Calculations on CaAl2Te4 (R-3m) with optB88-vdW yield a volume of 33.4 Å³/atom.
With r2SCAN meta-GGA, we obtain for BaCu2Si2 (I4/mmm) a volume of 18.9 Å³/atom.
With r2SCAN meta-GGA, we obtain for ScSbO3 (P-31c) a volume of 17.1 Å³/atom.
Calculations on MgCuZn (Imma) with r2SCAN meta-GGA yield a volume of 14.8 Å³/atom.
Calculations on B3AsO6 (C2/c) with DFT (PBEsol) yield a volume of 12.9 Å³/atom.
With r2SCAN+D4, we obtain for W12Po2Se11S11 (P31m) a volume of 20.3 Å³/atom.
When SiC (P3m1) is measured, the volume is 10.33 Å³/atom (diffraction). Calculations on 33R-SiC (R3m) with HSE06 hybrid DFT yield a volume of 10.3 Å³/atom.
Calculations on Pd23RhCs6Te12 (Immm) with r2SCAN meta-GGA yield a volume of 25.7 Å³/atom.
Calculations on SnAl2ZnP4 (I-4) with r2SCAN meta-GGA yield a volume of 21.5 Å³/atom.
Calculations on Os4ThNa2Si2P2 (Immm) with r2SCAN meta-GGA yield a volume of 16.3 Å³/atom.
With r2SCAN meta-GGA, we obtain for MoNiP2 (P63/mmc) a volume of 13.4 Å³/atom.
With r2SCAN+rVV10, we obtain for SnAl2S4 (Pccn) a volume of 23.1 Å³/atom.
Calculations on BaNb2O4 (P212121) with r2SCAN meta-GGA yield a volume of 14.3 Å³/atom.
With r2SCAN meta-GGA, we obtain for CoRu7 (P-6m2) a volume of 13.2 Å³/atom.
With r2SCAN meta-GGA, we obtain for CoZnS2 (I-42d) a volume of 18.8 Å³/atom.
In the lab, Ba2As (I4/mmm) shows a volume of 38.07 Å³/atom (diffraction). Calculations on Ba2As (R-3m) with r2SCAN+rVV10 yield a volume of 50.4 Å³/atom.